Computed values

When Si0.5Ge0.5 (diamond-type random alloy, Fd-3m) is measured, the highest zone-centre phonon is 490 cm⁻¹ (film, 300 K, Raman scattering). GFN1-xTB (tight binding) predicts that SiGe in Pmm2 (+3% biaxial strain in the (001) plane) (remark: without LO-TO splitting) has a highest Γ-point phonon frequency of 399 cm^-1.

In experiments on CuInO2 (3-layer polytype, R-3m), the highest zone-centre phonon is 678 cm⁻¹ (powder, Raman). revPBE predicts that hexagonal copper indium oxide in P63/mmc (remark: without LO-TO splitting) has a highest Γ-point phonon frequency of 657 cm^-1.

MACE-MPA-0 (machine-learned potential) predicts that trigonal InGaAs2 in P3m1 (remark: without LO-TO splitting) has a highest Γ-point phonon frequency of 237 cm^-1.

PET-OMat-S (machine-learned potential) predicts that rhombohedral MgHgCu3S5 in R3m (remark: without LO-TO splitting) has a highest Γ-point phonon frequency of 365 cm^-1.